Computed values

HSE06 on r2SCAN geometries predicts that an O atom (bonded to 2 Ga and 1 Zn; 3.94 Å from the defect) at interstitial H (charge -1; as H on metal; nearest metals Ga at 1.7 Å, Ga at 1.9 Å, Ga at 2.7 Å, Ga at 3.3 Å and Ga at 3.4 Å) in amorphous gallium zinc oxide with an atomic Ga:Zn ratio of 5:1 (remark: such values missed their lab check; a learned potential made the glass; usually not the lowest form at this charge; the sign means little, as η is near 1) has a ¹⁷O NMR quadrupolar coupling parameter C_Q of 4.47 MHz.

PBEsol on HSE06 geometries predicts that Hg on Zr's site in monoclinic ZrO2 [P21/c] (charge -1, spin 1/2, about C1 symmetry, nucleus: O with 2 Zr at 2.08 to 2.11 Å and 1 Hg at 2.20 Å, with the most spin) (remark: this charge is never the stable one) has a ¹⁷O hyperfine coupling (Axx + Ayy + Azz)/3 of -33.9 MHz, an anisotropic ¹⁷O hyperfine coupling constant b (A∥ = a + 2b) of -43.7 MHz, an eQV_zz/h at the ¹⁷O nucleus of -6.16 MHz and an atomic spin population (Voronoi partitioning) of 0.280 electrons.

r2SCAN on r2SCAN+rVV10 geometries predicts that one Ar atom in amorphous CaMgSi2O6 network (lowest-energy site in one cell, centered 2.59 Å from the nearest atom of the pristine glass, shortest contact Ar–O 2.83 Å) (remark: not checked against measurements; a learned potential made the glass) has a solution energy E_sol (gas-phase reference, negative = bound) of 0.55 eV.

r2SCAN+rVV10 predicts that the etch step *InF3 + *O + HF(g) + H2O(g) → *InF3-F + *O-H + H2O(g) (HF splitting its H-F bond over InF3 and O, with H2O as the proton's relay) on fluorinated bixbyite In2O3(111) (F: 10.1 nm⁻²) (at a site with one In that starts bonded to O at 2.09, O at 2.17, O at 2.29, F at 2.11, F at 2.16 and F at 2.24 Å, 1.78 nm² cell) (remark: not checked against measurements; the surface has many forms, and lower ones may exist) has a pre-reaction coadsorption energy of the two molecules (negative values indicate binding) of -1.97 eV.

r2SCAN+rVV10 gives ZrO2:(Mg,Mo) in the polar Pca2₁ phase, on 3.12% and 3.12% of cation sites respectively (zero pressure, single Zr30MgMoO64 SQS realization, uniform (no nucleation or domain walls) switching via Pbcm with through-plane O displacement past the cations) a V/N_cation at the transition state of 32.92 Å^3 and a calculated E_gap (at the transition state) of 2.11 eV.

r2SCAN+rVV10 gives layered hexagonal GaN co-doped with 4.17 cat% Ca and 4.17 cat% Ge, held flat (cell and ions relaxed to zero stress, single Ga44Ca2Ge2N48 SQS cell) (remark: not checked against measurements) a relative energy with respect to the wurtzite phase of 463.3 meV per formula unit.

r2SCAN meta-GGA predicts that H on Te's site in ZnTe [F-43m] (charge +1, H relaxed off the site, like an interstitial beside a vacancy) has a hydrogen–zinc separation (2 closest Zn atoms neighbouring H or its initial position) of 1.78 Å, a k_stretch(H–Zn) for the 2 nearest Zn neighbouring H or its starting site of 1.6 eV/Å², a d(H–Zn) for the 3rd–4th closest Zn atoms among the neighbours of H and of its original site of 4.00 Å and a H–Zn stretching force constant for the 3rd to 4th nearest Zn among the neighbors of H and of its initial site of -0.1 eV/Å².

RPBE on r2SCAN geometries gives W-site Pt in amorphous W50Si20N30 (arithmetic mean over sites) (remark: not checked against measurements; a learned potential made the glass) an E_sub (vs. bulk Pt and bulk W) of 0.41 eV.

HSE06 ΔSCF on r2SCAN+rVV10 geometries predicts that a W atom (bonded to 6 F, and to N of the surface) of intact adsorbed WF6 on non-crystalline Si3N4 with 4.3 F and 4.3 NH terminations per nm² (coverage 0.86 × 10¹⁴ cm⁻²) (remark: its lab check passed, but had no case like this; one small patch, and a learned potential made the glass; the surface is metastable, as it has a lower form; its calibration, in a metal, may not carry over; at best metastable, as a reacted form is lower; less sure, as electrons probably drifted into a level that the hole pulls down; functionals disagree widely; less sure for a transition metal in a compound) has a BE(W 4f7/2) relative to E_vac of the surface prior to adsorption (single-line experimental calibration) of 43.19 eV.

optB88-vdW//rev-vdW-DF2 predicts that the bond-breaking step that turns adsorbed CHNH into adsorbed CNH plus hydrogen adatom on Al/Ru-terminated RuAl(110) (remark: not checked against measurements) has a ΔE of reaction with adsorbates at infinite separation of 0.09 eV.

rev-vdW-DF2 gives the band of the rock of CH3 bonded to Si (mixed with the antisymmetric Si-C stretch of CH3 bonded to Si; the 2nd highest in wavenumber of 3 such; 2 modes per cell) at the reacting site after the step O-H* + SiMe3(NMe2) → O-SiMe3* + HNMe2 on amorphous InGaZnO4 slab bearing 6.9 OH per square nanometer of surface (lateral cell size 1.2 nm²) (remark: such values missed their lab check in r2SCAN+rVV10; one small patch, and a learned potential made the glass; the product may have lower forms) an intensity-weighted ⟨ν̃_harm⟩ of 733 cm-1.

rev-vdW-DF2 gives the band of the symmetric N-C stretch of CH3 bonded to N (one mode per cell) at the reacting site after the step SiMe3(NMe2) → SiMe3* + NMe2* on half a monolayer of O in threefold-hollow sites on Mo(110), 2×1 (lateral cell size 1.1 nm²) (remark: not checked against measurements; the product may have lower forms) an infrared intensity per cell for polarization perpendicular to the surface of 11 km/mol.

r2SCAN meta-GGA gives interstitial O in Mo2C [Pbcn] (another low site, O next to 4 Mo and 3 C, 1.54 Å from the nearest ideal Mo site) a Bader charge on O of -1.15 e and a Bader atomic volume of oxygen of 7.9 Å^3.

PBEsol ΔSCF on r2SCAN+rVV10 geometries predicts that a C atom (bonded to 3 H and C) of intact adsorbed EtOH on α-Al2O3 with a hydroxylated (0001) facet carrying terminal OH at 5.1 nm⁻² and bridged OH at 5.1 nm⁻² (coverage 0.73 × 10¹⁴ cm⁻²) (remark: a bond of the surface opens) has a BE(C 1s) relative to E_vac of the surface prior to adsorption (single-line experimental calibration) of 291.23 eV.

r2SCAN-D4//ωB97X-D3(BJ) gives the gas-phase ion-pair formation e⁻ + Cr(C2Me2)(CO)4 → Cr(C2Me2)(CO)3⁻ + CO⁺ + e⁻ (C2Me2: 2-butyne) (remark: not checked against measurements) a thermochemical threshold at 0 K of 13.79 eV.

r2SCAN meta-GGA gives a Zn atom (bonded to 4 O; 2.35 Å from the defect) at an O vacancy (charge 0; the missing O was bonded to 1 In and 3 Zn; nearest metals Zn at 1.9 Å, In at 2.2 Å, Zn at 2.3 Å, Zn at 2.3 Å and In at 3.3 Å) in amorphous indium zinc oxide with an atomic In:Zn ratio of 2:1 (remark: not checked against measurements; a learned potential made the glass; includes a lasting rearrangement of the glass; with the core hole its sign may differ) an initial-state Zn 1s core-level binding energy shift relative to the Zn average in the defect-free film of 0.36 eV and a ΔEB(Zn 1s, initial state) with respect to the same site in the defect-free cell of -0.05 eV.

r2SCAN meta-GGA gives Nb [Im-3m] an atomic volume of 18.0 Å^3/atom. Experiment gives Nb (Im-3m) a volume of 17.98 Å³/atom (diffraction).

rev-vdW-DF2//r2SCAN+rVV10 gives the reaction H(surface) + HBr(g) → Br(surface) + H2(g) on 4H-SiC(0001), with one H on each top Si atom, after replacing 3.1 H per nm² by Br (0.98 nm² cell) (remark: r2SCAN+rVV10 missed its lab check on metals; on the hexagonally stacked one of this polytype's two terraces) a mean reaction energy between zero coverage and this coverage of -0.91 eV and an average reaction energy from 1.0 per nm² to this coverage of -0.91 eV.

r2SCAN+rVV10 gives (Y,W)-codoped Hf0.5Zr0.5O2 in the non-polar Pbcn phase, with Y on 6.25% and W on 3.12% of cation sites (cell and ions relaxed to zero stress, single Zr15Hf14Y2WO64 SQS cell) an effective coordination number (ECN) of W of 5.6, a mean bond distance of W to its bonded neighbours of 1.912 Å, an effective coordination number (ECN) of O of 2.8 and a mean bond distance of O to its bonded neighbours of 2.081 Å.

LAK on r2SCAN geometries gives an O atom (bonded to 1 In, 1 Ga and 2 Zn; 2.74 Å from the defect) at an O vacancy with one H 2.2 Å away (charge -1; as H on metal; the missing O was bonded to 1 In and 2 Ga; the metals nearest to the vacant site are Ga at 1.0 Å, Ga at 1.8 Å, In at 2.7 Å, In at 3.0 Å and Zn at 3.4 Å) in amorphous mixed oxide of indium, gallium and zinc in the atomic proportions 2:1:1 (remark: such values missed their lab check; a learned potential made the glass; metals trap two of the electrons, and in HSE06 such forms are almost never as stable as charge +1) a ¹⁷O NMR quadrupolar coupling parameter C_Q of 2.93 MHz.

transition-state theory on RPBE with r2SCAN+rVV10's prefactor predicts that a single Mn adatom on Cu(100) under 1.5% of biaxial tension (remark: not checked against measurements) has an adatom hop rate per path along the easy diffusion direction at 25 °C of 130000 s⁻¹, an adatom hop rate per path along the easy diffusion direction at 100 °C of 3.9e+06 s⁻¹, an adatom hop rate per path along the easy diffusion direction at 250 °C of 2e+08 s⁻¹ and an adatom hop rate per path along the easy diffusion direction at 400 °C of 1.7e+09 s⁻¹.

r2SCAN meta-GGA predicts that an O atom (bonded to 1 Ga and 2 Zn; 3.36 Å from the defect) at an O vacancy holding two H (charge 0; as two H on metals; the missing O was bonded to 2 Ga and 1 Zn; nearest metals Ga at 1.7 Å, Ga at 2.9 Å, Ga at 3.1 Å, Zn at 3.6 Å and Ga at 3.7 Å) in amorphous gallium zinc oxide with an atomic Ga:Zn ratio of 1:1 (remark: not checked against measurements; a learned potential made the glass; includes a lasting rearrangement of the glass; with the core hole its sign may differ) has an initial-state O 1s core-level binding energy shift relative to the O average in the defect-free film of -0.46 eV and a ΔEB(O 1s, initial state) with respect to the same site in the defect-free cell of 0.15 eV.

rev-vdW-DF2//r2SCAN+rVV10 predicts that the removal of one surface atom as H2O(g) on (001)-oriented anatase-phase TiO2 with HCl adsorbed on its previously bare surface at an areal density of 10.9 nm⁻² (lateral cell area of 1.28 nm²) (remark: not checked against measurements; a rebuilt layer, which a real surface needn't reach; an upper bound; may include the layer's own relaxation; the starting surface has a lower form) has an E_rem, lowest value among the sites found, any ligands sourced from the surface of 0.75 eV.

optB88-vdW on rev-vdW-DF2 geometries predicts that an ordered monolayer of the alkyne C12H5F17 (R-C≡CH → RCC* + ½ H2, R = 1H,1H,2H,2H-perfluorodecyl) on adsorbate-free Co(0001) surface (3.17 molecules per square nanometre, with 1 in the computational cell) (remark: not checked against measurements; uncertain by about 0.2 μB) has a Δμ_spin of the ferromagnetic slab (coated − uncoated) of -1.5 μB per molecule.

r2SCAN-D4//ωB97X-D3(BJ) gives gaseous BMe2(NC4H8) (name: dimethyl(pyrrolidino)borane) (remark: this method's mean absolute error is over its lab check's limit) a first vertical ionization energy of 8.37 eV.

r2SCAN+SOC + Boltzmann transport with a constant mean free path gives TaS3 [C2/m] (r2SCAN-relaxed structure, b < c < a) (remark: not checked against measurements; without dispersion, so weakly bound layers or chains may lie too far apart) an orbital magnetoresistance with the field perpendicular to the current (three-axis average, field × mean free path = 100 T nm) of 1.9 %, an orbital magnetoresistance with the field perpendicular to the current (three-axis average, field × mean free path = 1000 T nm) of 110 %, a longitudinal orbital MR ratio [ρ(B) − ρ(0)]/ρ(0) at Bℓ = 100 T nm, three-axis mean of 1.8 % and a longitudinal orbital MR ratio [ρ(B) − ρ(0)]/ρ(0) at Bℓ = 1000 T nm, three-axis mean of 61 %.

DFT-LDA predicts that polar orthorhombic HfO2 (No. 29) with Y on 12.5% of cation sites, filling adjacent cation planes perpendicular to the b axis one after another, and compensating vacancies on 3.12% of O sites (uniform P → −P switching, polar ↔ spacer layer conversion, unstressed Hf28Y4O62 cell) (remark: the same calculation in r2SCAN+rVV10 missed its lab check; real films switch at far lower fields) has an intrinsic coercive field for forward switching, from the steepest slope of the energy path of 11.0 MV/cm and a backward-switching intrinsic Ec, from the steepest gradient of the energy–polarization path of 5.8 MV/cm.

ωB97M-V/C-PCM//B3LYP-D4 predicts that hydrolytic Si–O bond scission of Si(OH)3-OH by H3O⁺ in aqueous acid (etchant at 1 mol/L, no additional explicit waters, associative path) (remark: this method missed its lab check; with so few waters the barrier may be far off) has a largest free energy barrier at 25 °C measured from the reactants or any preceding minimum of 39.1 kJ/mol and a log10 of the Eyring rate constant per bond (s⁻¹) at 25 °C and 1 M etchant of 5.9.

rev-vdW-DF2 predicts that the reaction Al(C2H5)3* + CuCl* → Al(C2H5)3Cl* + Cu* on Al/Cu-terminated θ-CuAl2(101) (remark: this method missed its lab check; the path's real top is probably higher; only an estimate, as no saddle converged) has an activation barrier from reactants adsorbed at infinite separation of 0.97 eV.

DD-RSH-CAM predicts that the point defect Ta_Sb in stibnite Sb2S3 (at the 4c position, 5 × S at ⟨d⟩ = 2.70 Å) has a closest tantalum–sulfur distance, charge state -2 of 2.38 Å and a displacement of Ta from the lattice site in charge state -2 of 0.21 Å.

RPBE//rev-vdW-DF2 gives the splitting of surface-bound SiH4 into surface-bound SiH3 and H on the Co/Si-terminated (100) face of CoSi already carrying 3.4 CH2CHCH2 adsorbates per square nanometer (simulation cell of 1.17 nm² in the surface plane) (remark: not checked against measurements; the layer rearranges into a higher form than its reference, and a lower one may exist; it may split as it lands) a ΔE of reaction with adsorbates at infinite separation of -0.10 eV.

RPBE on rescaled r2SCAN geometries gives an isolated [2-1-10] nanowire with a diameter of 1.18 nm, made of TaSi2 [P6222] (36 atoms per unit cell, composition Ta12Si24) (remark: this method missed its lab check on elements' work functions; partly reconstructed from the ideal cut) a WF of 4.25 eV.